Task: estimate the HSE06+D3(BJ) result for Zr2TaS5Te (Cm) (+0.5% biaxial strain in the (001) plane).
Answer: V/N 21.6 Å^3/atom

Task: estimate the LDA (VWN) result for AlNi$_2$B$_2$ (Cmmm).
Answer: average DOS within approximately ±0.2 eV of the Fermi level 0.242 states/eV per atom

Task: estimate the LAK result for BaHSI (P6$_3$mc).
Answer: V/N 34.7 Å^3/atom

Q: What does PET-MAD-S 1.6 (machine-learned potential) give for Al$_2$W$_5$C$_3$ (R$\bar{3}$m) (-4.5% (11$\bar{2}$0) biaxial strain)?
A: The V/N is 12.1 Å^3/atom.

Task: estimate the r²SCAN result for ZnRuBa$_2$O$_6$ (I4/mmm) (same cell size and shape as Sr$_2$RuZnO$_6$).
Answer: magnetic moment 0.20 μB/atom

Q: What does r²SCAN give for Au$_7$Ag$_5$Sb$_4$O$_{16}$ (P2)?
A: The density ρ is 9.491 g/cm3, the nearest-neighbor distance averaged over all atoms is 2.085 Å, the a is 6.711 Å, the unit-cell edge length b is 7.060 Å, the lattice parameter c is 9.868 Å and the interaxial angle β in the conventional cell is 95.17 deg.

Q: What does GGA-PBEsol give for BiTl$_4$Cu$_4$Cs$_4$Sb$_3$ (R3m)?
A: The density ρ is 6.972 g/cm3, the nearest-neighbor distance averaged over all atoms is 2.988 Å, the a is 8.964 Å, the lattice parameter c is 22.36 Å and the first-shell ⟨d⟩ at the Cu site is 2.779 Å.

Q: What does LDA give for C5H4F2OS2 (C2/c) (remark: doubtful)?
A: The directionally averaged hole effective mass (harmonic mean) is 3.566 m₀.

Task: estimate the HSE06+D3 result for HgP$_2$ (P6$_3$/mmc) (+2% (0001) biaxial strain).
Answer: V/N 23.4 Å^3/atom

Task: estimate the GGA-PBEsol result for GaSc$_4$C$_2$Sb (P$\bar{6}$m2) (remark: without LO-TO splitting).
Answer: ω$_{max}$(Γ) 557 cm-1

Q: What does DD-r2SCANH give for hexagonal La$_2$O$_3$ (+3% shear, axes [1$\bar{1}$00] and [0001])?
A: The calculated E$_g$^dir is 6.173 eV.
In experiments on La2O3 (C-form, Ia-3), the optical gap is 5.6 eV (film, onset of strong absorption, UV absorption edge).

Task: estimate the r²SCAN result for InNaAs (C2/m).
Answer: V/N 26.9 Å^3/atom

Q: What does PET-OMat-S (machine-learned potential) give for NiDySb (F$\bar{4}$3m)?
A: The V/N is 21.3 Å^3/atom.
When it is measured, the volume is 20.92 Å³/atom (diffraction).

Task: estimate the SevenNet-l3i5 (machine-learned potential) result for Co$_2$Ce$_2$SiGeH$_2$ (P4mm).
Answer: V/N 14.7 Å^3/atom

Task: estimate the HISS result for CuScTe$_2$ (R$\bar{3}$m).
Answer: frequency of the lowest Γ-point optical mode (negative values denote imaginary frequencies) -32.30 cm-1

Task: estimate the LDA result for MnNi5 (Cmmm).
Answer: average DOS within approximately ±0.2 eV of the Fermi level 1.404 states/eV per atom, spin polarisation near the Fermi level -6.08 % and maximum local spin moment 2.748 μ_B

Task: estimate the GGA-PBEsol result for CoScC (P4$_2$/mmc) (collinear AFM, moments changing sign from one (001) plane to the next) (remark: doubtful).
Answer: maximum local spin moment 0.000 μ_B

Q: What does LDA (VWN) give for GaNi$_6$Ta (P4/mmm)?
A: The calculated bandgap energy is 0.00 eV.

Task: estimate the GGA-PBEsol result for Cu$_5$NiCoRu$_3$ (P4mm) (at 8 GPa).
Answer: V/N 11.5 Å^3/atom

Task: estimate the HSE result for MgSc3Pt2 (P4/mmm).
Answer: calculated bandgap energy 0.00 eV

Task: estimate the MACE-MPA-0 (machine-learned potential) result for In6AlP3As4 (R3m).
Answer: enthalpy of formation -0.06 eV per atom

Q: What does SCAN give for TaBaAs$_2$ (P6$_3$/mmc) (remark: doubtful: it includes the strain energy of another functional's geometry)?
A: The enthalpy of formation is -0.69 eV per atom.

Q: What does GGA-PBEsol give for CrC (Fm$\bar{3}$m) (-1% (001) biaxial strain)?
A: The frequency of the lowest Γ-point optical mode (negative values denote imaginary frequencies) is 460.6 cm-1.

Q: What does MACE-MPA-0 (machine-learned potential) give for YTi2Al4 (I4/mmm)?
A: The elastic stiffness constant C$_{44}$ is 57.10 GPa, the ν$_H$ is 0.239, the longitudinal wave speed c$_L$ in a polycrystal is 6.526 km/s, the shear sound speed (polycrystalline) is 3.820 km/s and the θ$_D$ from elastic constants is 479.0 K.